## Al3Ga2PAs4 [Imm2]
N12 results
volume: 22 Å³ per atom

## RuCuAl2 [Cmme]
r2SCAN results
density of electronic states g(E) within roughly 0.2 eV on either side of the Fermi level: 0.460 states/eV per atom

## BaSr2MgSi2O8 [P-3m1]
PBEsol results
lowest zone-center optical phonon frequency (negative if imaginary): 60.74 cm⁻¹

## HgBiOSe [C2], at the lattice parameters of HgBiOS
PBEsol results
lowest zone-center optical phonon frequency (negative if imaginary): 25.36 cm⁻¹
mean clamped-ion dielectric constant: 12.80
long-wavelength index of refraction (isotropic average): 3.578

## cubic Na3Sb [Fm-3m]
PBEsol results
volume: 26 Å³ per atom
lab value: Na3Sb (P63/mmc): volume 29.48 Å³/atom (diffraction)

## NaOsF6 [R-3m]
HSE12 results
theoretical electronic band gap: 4.2 eV

## In3N2P [I-4m2]
N12 results
enthalpy of formation: 0.2 eV per atom

## δ-Ni2Al3 [P-3m1]
PBEsol results
volume: 13 Å³ per atom